{"compound": "Ti2ZrN3", "space_group": "I4/mmm", "method": "r2SCAN", "density of states within about 0.2 eV of the Fermi energy [states/eV per atom]": 0.371, "GH [GPa]": 173.3, "Hill-averaged Young's modulus [GPa]": 428.5, "elastic constant C11 [GPa]": 512.1, "elastic constant C12 [GPa]": 199.4, "elastic constant C13 [GPa]": 121.0}
{"compound": "K2HfH6", "space_group": "P-62m", "method": "DD-r²SCANH", "computed bandgap energy [eV]": 6.12}
{"compound": "Cu3PS4", "space_group": "P-43m", "method": "PBEsol", "Poisson's ratio (Voigt–Reuss–Hill average)": 0.339, "longitudinal wave speed cL in a polycrystal [km s⁻¹]": 5.669, "speed of sound (shear waves, polycrystal) [km s⁻¹]": 2.800, "θD from the mean sound velocity [K]": 365.5}
{"compound": "ZnO", "space_group": "P3m1", "method": "PET-OMat-S (machine-learned potential)", "wavenumber of the lowest-lying optical phonon at the Brillouin zone centre (negative if imaginary) [cm⁻¹]": 51.16}
{"compound": "tetragonal TiIr", "method": "AM05", "mean atomic volume [Å³/atom]": 14.5, "observed": "volume = 15.21 Å³/atom (diffraction)"}
{"compound": "CaAg5Si", "space_group": "P4/mmm", "method": "HSE06", "remark": "doubtful: it includes the strain energy of another functional's geometry", "formation energy from the elements [eV atom⁻¹]": 0.05}
{"compound": "LaAlGa2O6", "space_group": "R-3", "method": "SevenNet-0 (machine-learned potential)", "GH [GPa]": 58.40, "Hill-averaged Young's modulus [GPa]": 153.8, "elastic constant C11 [GPa]": 263.3, "elastic constant C12 [GPa]": 101.7, "elastic constant C13 [GPa]": 71.92, "elastic constant C33 [GPa]": 247.6}
{"compound": "NaN3", "space_group": "C2/m", "method": "r²SCAN+D3(BJ)", "mean atomic volume [Å³/atom]": 13.6}
{"compound": "ZrTaC", "space_group": "R3m", "system": "using the TiTaC cell parameters", "method": "PBEsol", "density of states within about 0.2 eV of the Fermi energy [states/eV per atom]": 0.588, "mean Fermi speed [10⁵ m/s]": 4.325, "unscreened plasma energy averaged over polarisation directions [eV]": 5.225, "unscreened plasma energy in the basal plane [eV]": 5.098, "ħω_p,c [eV]": 5.469, "directionally averaged resistivity–mean free path product [10⁻¹⁶ Ω m²]": 9.640}
{"compound": "ordered AlAs0.8Sb0.2", "space_group": "R3m", "method": "PBEsol", "bulk modulus [GPa]": 67}
{"compound": "Sc4Ga3N7", "space_group": "Immm", "method": "r2SCAN", "remark": "without LO-TO splitting", "highest Γ-point phonon frequency [cm⁻¹]": 694}
{"compound": "KSrRhH6", "space_group": "F-43m", "system": "+2% biaxial strain parallel to (110)", "method": "r2SCAN", "mean atomic volume [Å³/atom]": 13.2}